Simulation summary

r2SCAN predicts that a neutral Te vacancy in Rb2 Se2 Te1 (space group Cc, No. 9) (30 atoms per supercell) has a M$_{tot}$ per cell of 2 μB and a largest local magnetic moment (spin contribution) of 0.208 μB. r²SCAN+SOC predicts that a Ti-for-Ta substitution in Nb1 Ta1 W2 (space group P4/mmm, No. 123) (1 in every 8 substituted) has a substitution energy of 0.48 eV. r2SCAN predicts that the (1 0 1) surface of Hf3 Si2 (space group P4/mbm, No. 127) (d$_{slab}$ = 6.4 Å) has a mean NN distance of 2.597 Å, a separation of the film's two opposite outermost atomic planes of 5.526 Å and a min. internuclear distance of 2.398 Å. When UO3 (Pm-3m) is measured, the volume is 18.06 Å³/atom (diffraction). r2SCAN gives delta-uranium trioxide a V/N of 17.7 Å^3/atom. PET-OMAD-S (machine-learned potential) predicts that Rh2 Sn1 Y3 (space group P4/mmm, No. 123) has an elastic tensor component C$_{44}$ of 35.76 GPa, a Poisson's ratio (Voigt–Reuss–Hill average) of 0.344, a v$_L$ (polycrystal) of 4.062 km/s, a shear sound speed (polycrystalline) of 1.979 km/s and a Debye temperature from elastic wave velocities of 238.2 K. PBEsol predicts that the (1 1 0) surface of As1 Sb2 Sn3 (space group I4/mmm, No. 139) (d$_{slab}$ = 12.0 Å) has a workfunction of 4.54 eV. PBEsol gives Ba3 Ga2 Si4 (space group C2/m, No. 12) (remark: without LO-TO splitting) a highest Γ-point phonon frequency of 409 1/cm. r2SCAN predicts that a Te-for-S substitution (site 4 of 4) in Pt3 S4 Se4 Ta1 (space group P3m1, No. 156) (1 in every 12 substituted) has a mean density of states in a window of roughly ±0.4 eV centred on E$_F$ of 0.211 states/eV per atom. HSE12s gives C5 Ti1 Zr4 (space group C2/m, No. 12) a mean density of states in a window of roughly ±0.4 eV centred on E$_F$ of 0.111 states/eV per atom. r²SCAN+rVV10 predicts that a neutral Te vacancy (next to 1 La and 5 Y) in La1 Te4 Y3 (space group Cmmm, No. 65) (48 atoms per supercell) has a mean density of states in a window of roughly ±0.4 eV centred on E$_F$ of 0.603 states/eV per atom. r²SCAN+SOC predicts that the (110) surface of Y4ScAu5 (space group P4/mmm) (9.9 Å film) (remark: doubtful: it includes the strain energy of another functional's geometry) has a surface formation energy of 1.09 J m⁻². rev-vdW-DF2 predicts that Cr5 W1 (space group P$\bar{1}$, No. 2) has a mean density of states in a window of roughly ±0.4 eV centred on E$_F$ of 0.795 states/eV per atom.